DFT results

With r2SCAN, we obtain for Ti2Ga (Cmcm) (remark: doubtful: the average over energy may be far from the value at the Fermi level itself, and can even change the other way) a DOS near E_F (about ±0.2 eV) of 0.849 states/eV per atom.
Calculations on LaInCdTeSe2 (Pm) with r2SCAN yield an effective mass of electrons of 0.33 m₀.
With HSE06, we obtain for In3Al2PSb4 (C2) (+3% biaxial strain in the (001) plane, other dimensions held) (remark: doubtful: two programs disagree under PBEsol) an E_strained − E_unstrained of 20.02 meV atom⁻¹.
With r2SCAN, we obtain for HfTi3Ge4 (Pmmm) (+2.25% shear strain between [100] and [010]) a mean NN distance of 2.632 Å, a shortest Ti–X distance (X in the first shell) of 2.598 Å and a distance from titanium to the furthest atom in its first coordination sphere of 3.072 Å.
Calculations on Ga2AlP3 (Cm) (at 2 GPa) with HSE06@PBE yield a calculated direct band gap of 2.357 eV.
Calculations on RhSnTe (P21/c) (+3% biaxial strain in the (010) plane, other dimensions held) with r2SCAN yield an E_strained − E_unstrained of 26.98 meV atom⁻¹ and a mean in-plane stress (negative in compression) of 6.016 GPa.
With DD-r²SCANH, we obtain for hexagonal InGaO3 (+1.12% shear strain between [11-20] and [0001]) a calculated direct band gap of 4.356 eV. When unstrained InGaO3 (β-Ga2O3 type, C2/m) is measured, the band gap is 3.3 eV (approximate).
Calculations on Mg2Cd5Se7 (R3m) with r²SCANh yield a calculated VBM–CBM gap of 1.96 eV.
With r2SCAN, we obtain for Rb2Li2HfTe4 (C2/m) (remark: doubtful) an effective mass of electrons of 0.39 m₀.
With optB88-vdW, we obtain for In (I4/mmm) an atomic volume of 28.3 A^3/atom. When it is measured, the volume is 25.49 Å³/atom (diffraction).
Calculations on Hf2Cu2SnSiAs2 (P-4m2) with PBEsol yield a bulk modulus B of 131 GPa.
With AM05, we obtain for CdHg2Zn2Te5 (R3m) (remark: doubtful: it includes the strain energy of another functional's geometry) a formation energy from the elements of -0.30 eV/atom.
With HSE06, we obtain for HfCu2Zn (P4/mmm) (remark: without LO-TO splitting) a highest-frequency Γ mode without LO–TO splitting of 174 cm^-1.
Calculations on Na2ZnSiS4 (Pc) (on the lattice of Ag2ZnSiS4) with LDA (remark: doubtful) yield a directionally averaged hole effective mass (harmonic mean) of 2.754 m₀.
With BLYP, we obtain for IrRh7 (Fm-3m) a DOS near E_F (about ±0.2 eV) of 1.545 states/eV per atom.
Calculations on GaVSe4 (P1) with PBEsol+DMFT yield a largest lasting magnetic moment of any d shell in the paramagnetic regime of 0.801 μ_B, a max. d-shell μ_inst of 2.013 μ_B and an effective mass enhancement of 1.423.
Calculations on Sc6Si2BC (C2/m) with PET-OMat-S (machine-learned potential) yield an atomic volume of 17.9 A^3/atom.
Calculations on Sc5Ge3 (P63/mcm) (-1.5% biaxial strain in the (0001) plane) with r²SCAN+SOC yield an atomic volume of 19.7 A^3/atom.
With PET-OMAD-S+D3(BJ) (machine-learned potential), we obtain for YInS3 (Cmc21) a bulk modulus B of 40 GPa.
With N12-SX, we obtain for Ti2W2Co2NiPt (Cmmm) (+1% biaxial strain in the (001) plane) a DOS near E_F (about ±0.2 eV) of 0.580 states/eV per atom.
Calculations on TiV2TaC4 (P2/m) with PBEsol yield an atomic volume of 9.6 A^3/atom.
Calculations on V2PdAuS4 (P312) (+1% uniaxial strain along [0001]) with CHGNet 0.3.0 (machine-learned potential) yield an atomic volume of 16.5 A^3/atom.
Calculations on Ni5In (Cmmm) (spins ferromagnetic) with WC (remark: doubtful: it includes the strain energy of another functional's geometry) yield a formation energy from the elements of 0.01 eV/atom.
Calculations on BeCd2SSe2 (Cm) with PET-OMat-S+D3(BJ) (machine-learned potential) yield an arithmetic mean of the Voigt and Reuss shear moduli of 22.34 GPa, a Hill Young's modulus E_H of 59.71 GPa, a Poisson's ratio (Voigt–Reuss–Hill average) of 0.336, a polycrystalline longitudinal sound velocity of 4.207 km/s, a v_t (polycrystal) of 2.089 km/s and an elastic Debye temperature θ_D of 245.7 K.
With PBEsol, we obtain for Mg2NiCd (Fm-3m) a C44 of 54.79 GPa and a Poisson's ratio (Voigt–Reuss–Hill average) of 0.335.
Calculations on CoNi (C2/m) with LDA yield a magnetization M of 1.13 μ_B/atom. In the lab, CoNi (Fm-3m) shows a saturation moment per atom of 1.2 μB (extrapolated to 0 K and infinite field, magnetic induction).
With PBEsol, we obtain for Sc4In2GaN7 (I4mm) an atomic volume of 11.4 A^3/atom.
Calculations on SbGa4NAs4 (R3m) with PET-MAD-S 1.6 (machine-learned potential) yield an atomic volume of 21.7 A^3/atom.
Calculations on phenacite-type Ge3N4 (+1% biaxial strain in the (11-20) plane) with MACE-MPA-0+D3(BJ) (machine-learned potential) yield an atomic volume of 12.6 A^3/atom.
Calculations on Ti2MnIr2CoAl2 (P-4m2) with r2SCAN (remark: doubtful) yield a DOS near E_F (about ±0.2 eV) of 0.363 states/eV per atom and a highest spin magnetic moment among all atomic sites of 1.504 μ_B.
Calculations on MgCoIrSn (F-43m) (-3% biaxial strain in the (110) plane) with PBEsol yield a magnetization M of 0.07 μ_B/atom.
With r²SCAN+rVV10, we obtain for KLaSn2O6 (I-42m) an effective mass of electrons of 0.33 m₀.